Crystal, Symmetry, Case, Theory, Remark, Mean atomic volume [Å^3/atom], expt.
Au2Pb, Fd-3m, -, DFT (PBE), -, 22.4, volume 20.75 Å³/atom (diffraction)
TaSbSe5, #107, -, MACE-MPA-0 (machine-learned potential), -, 47.4, -
TiCo2Nb, #123, -, DFT (PBE), -, 13.5, -
Ta2La3N3O4, #119, uniaxially strained by -1.5% along [110], r2SCAN meta-GGA, -, 14.1, -
MnMoN2, P-6m2, -1% biaxial strain in the (11-20) plane, DFT (PBEsol), -, 8.9, -
Zn3GeO4, #8, -, DFT (PBE), -, 13.4, -
ZrMnO3, #148, uniaxially strained by -0.8% along [1-100], DFT (PBEsol), -, 11.9, -
ilmenite-type LiNbO3, R-3, at 8 GPa, PET-OMAD-S (machine-learned potential), -, 10.2, LiNbO3 (R-3) at ambient pressure: volume 11.26 Å³/atom (diffraction)
TiGeO4, F-43m, -, DFT-LDA, -, 21.9, -
Sr2SnTiO6, I4/m, -, SevenNet-0 (machine-learned potential), -, 13.0, -
HgCo2Ti, #225, -, DFT (PBE), -, 14.0, -
CoMnHf, #74, -, DFT (PBEsol), not the ground state, 13.3, -
MnMg2Se3, #12, under biaxial strain of -1% in the (100) plane, PET-OMat-S (machine-learned potential), -, 20.4, -
AlGaW6, #200, uniaxially strained by +2.4% along [110], DFT (PBEsol), -, 15.4, -
MnTiCa2O6, #123, under 8 GPa, DFT-LDA, not the ground state, 10.1, -
ZnPdSrGe2, #119, uniaxially strained by +1.5% along [100], PET-OMat-S (machine-learned potential), -, 20.5, -
Al8Mn4Zr, #139, under 8 GPa, DFT-LDA, -, 12.9, -
In4Cl3Br, #123, under 1.5 GPa, DFT (PBEsol), -, 25.5, -
ZnMg3Se4, #221, -, SevenNet-0 (machine-learned potential), -, 20.7, -
PbHfO4, #115, -, DFT (PBEsol), -, 12.0, -
Al5PAs4, #82, -, DFT-LDA, -, 22.0, -
SnSi3CGe3, Amm2, -2% uniaxial strain along [010], DFT (PBE), -, 19.1, -
GeSiN2O, #8, -, SCAN, -, 12.9, -
3R-MoSe2, R3m, +1.5% biaxial strain in the (0001) plane, r2SCAN+rVV10, -, 21.1, -